First-principles data

Task: estimate the DFT-HSE06 result for Cd$_{Ag}$ in Cu$_{2}$AgPS$_{4}$ in Pmn2$_{1}$, orthorhombic (1-in-4 replacement) (remark: doubtful).
Answer: calculated widest gap near the Fermi level 0.989 eV

Task: estimate the SevenNet-l3i5 (machine-learned potential) result for NbScO$_{4}$ in I4$_{1}$/a, tetragonal.
Answer: elastic constant C11 290.0 GPa, elastic constant C12 136.0 GPa, elastic constant C13 70.09 GPa, elastic constant C33 194.2 GPa, elastic constant C44 11.67 GPa and highest zone-centre vibration of the computed cell 751.7 cm⁻¹

Task: estimate the DFT-HSE06 result for NbNaO$_{3}$ (phase Q).
Answer: calculated widest gap near the Fermi level 3.831 eV and calculated gap between filled and empty levels 3.831 eV
In the lab, NbNaO3 (Pmc21) shows an optical gap of 3.52 eV (at an unstated temperature, from a diffuse-reflectance Tauc plot, on a powder).

Q: What does DFT-PBEsol give for the (100) surface of CaLa2Ni2 in Cmmm (6.2 Å film)?
A: The work function is 2.88 eV.